{"compound": "Fe2Ni3", "space_group": "C2/m", "method": "PBEsol", "magnetic moment [μB per atom]": 1.44, "lab value": "Fe0.4Ni0.6 (alloy, Fm-3m): saturation moment per atom = 1.5 μB (magnetisation)"}